Calculated properties

Within HSE06, RbGaTe2 (I4/mcm) is found to have a computed E_g of 1.54 eV.
MgAs2O6 (P42/mnm) was studied in HSE06, where its formation energy equals -1.53 eV/atom.
Within RPBE, the (001) surface of HfNbTe4 (P2/m) (slab: large) is found to have a RPBE ΔE_ads(*N) of 0.43 eV.
PbBi (No. 63) was studied in r2SCAN+rVV10, where its atomic volume equals 32.8 Å³ per atom.
Within r2SCAN, TlTa6S4 (Pmc21) is found to have a net magnetic moment μ of 0.00 Bohr magnetons per atom.
Within r2SCAN, Cu13Ge2 (No. 2) is found to have a bulk modulus of 150 GPa.
Mn4BAs2 (I4/mcm) was studied in r2SCAN, where its computed E_g equals 0.00 eV.
Within HSE06, ScInO3 (No. 73) is found to have a computed E_g of 4.01 eV.
RbKCuP (Pbcm) was studied in r2SCAN+rVV10, where its bulk modulus equals 26 GPa.
Cs4GeSiAs4 (I222) (gap: HSE06, wavelength: 589, thickness: 500) was studied in r2SCAN with independent particles and HSE06's gap, where absorption reaches 1 per μm (remark: by direct transitions alone, 0.55 eV above the indirect gap), where its optical absorption edge taken at α = 1 μm⁻¹ equals 2.11 eV.
Within r2SCAN+rVV10, the (100) surface plane of Ca2O(O2) (No. 13) is found to have a surface energy σ of 0.59 J m⁻².
CaCuAl (No. 57) was studied in r2SCAN, where its ρ equals 3.63 g/cm3, its energy relative to the most stable decomposition products equals 24 meV per atom, its cohesive energy per atom equals 3.46 eV/atom and its DOS(E_F) equals 0.48 per eV per atom.
Within r2SCAN, Na2Ca(CO3)2 (No. 81) is found to have a formation energy of -2.08 eV/atom.
Within HSE06, BaAu2O4 (I41/a) is found to have a computed minimum direct band gap of 3.12 eV and a computed band gap with SOC of 3.02 eV.
Within PBEsol, SnB3O6 (No. 205) is found to have a G-modulus of 7 GPa and a Young's modulus of 14 GPa.
Within r2SCAN+rVV10, GeSbSe2Br (No. 166) is found to have a G-modulus of 16 GPa and a Young's modulus of 42 GPa.
Within r2SCAN, TiV2C3 (C2/m) is found to have an atomic volume of 9.3 Å³ per atom.
Pd5Be4P (No. 65) was studied in r2SCAN, where its atomic volume equals 12.3 Å³ per atom.
The (113) surface plane of Pd5Au4Sn (No. 115) was studied in r2SCAN, where its work function equals 4.94 eV.
NiTaWO6 (No. 102) was studied in r2SCAN, where its ρ equals 8.72 g/cm3, its energy relative to the most stable decomposition products equals 67 meV per atom and its cohesive energy per atom equals 6.50 eV/atom.
Within r2SCAN, Hf3PdSb7 (No. 25) is found to have a formation energy of -0.38 eV/atom.
α-titanium phosphate (Ti(HPO4)2·H2O) was studied in r2SCAN+rVV10, where its depth of the electron polaron state below the conduction band minimum equals 1.81 eV, its self-trapping energy of the electron polaron equals 0.83 eV and its Ti-centered electron polaron level depth equals 1.81 eV.
Within r2SCAN, Ba6Sc2Te3O18 (No. 71) is found to have a bulk modulus of 119 GPa.
Co9Ga8Sb2 (No. 12) was studied in r2SCAN, where its atomic volume equals 13.7 Å³ per atom.
Within LDA, Ti2GaGe (No. 123) is found to have a G-modulus of 57 GPa and a Young's modulus of 151 GPa.
The (001) surface plane of Ba5Nb2O9(O2) (No. 63) was studied in r2SCAN, where its surface energy σ equals 0.59 J m⁻².
N-wollastonite (YSiO2N) (C2/c) was studied in an estimate of Ce³⁺'s light (PBEsol ΔSCF and a learned potential's force constants, scaled to measurement), where its est. Ce(III) 5d-to-4f transition energy in emission equals 3.29 eV.
The (110) surface plane of MgIn2Se4 (No. 82) was studied in the study of adsorption in HSE06 (starting from r2SCAN+rVV10's structures), where its hybrid-DFT (HSE06) adsorption energy for *H equals 0.52 eV.
The (210) surface of SrLaMg2O3F3 (Pmc21) was studied in r2SCAN, where its surface energy σ equals 1.10 J m⁻².
Cs3Mn2Se4 (No. 63) was studied in HSE06, where its computed E_g equals 1.39 eV.
Within RPBE, the (110) surface plane of Li3IrPd4Cd4In4 (No. 225) (remark: relaxed again to a volume 8% larger than its try's) is found to have a RPBE ΔE_ads(*H) of -0.62 eV, an E_ads of CH3 (RPBE) of 0.76 eV and a RPBE ΔΔE_ads (H − CH3) of -1.37 eV.
The (331) surface plane of SrInNb2O6 (No. 225) was studied in r2SCAN, where its surface energy σ equals 1.02 J m⁻².